Simulation summary

Sr2Au4ZnAgAl4 (C2/m, #12) by WC => mean atomic volume 20.7 Å3/atom
Nb4V2CuAu3 (Amm2, #38) by PET-OMAD-S (machine-learned potential) => mean atomic volume 15.9 Å3/atom
BiInSe3 (R3m, #160), 3 GPa by r2SCAN+D3(BJ) => mean atomic volume 25.3 Å3/atom
half-Heusler NbIrGe (F-43m), +1.5% uniaxial strain along [111] by r2SCAN => mean atomic volume 18.0 Å3/atom; vs observed: unstrained NbIrGe (Pnma): volume = 15.52 Å³/atom (diffraction)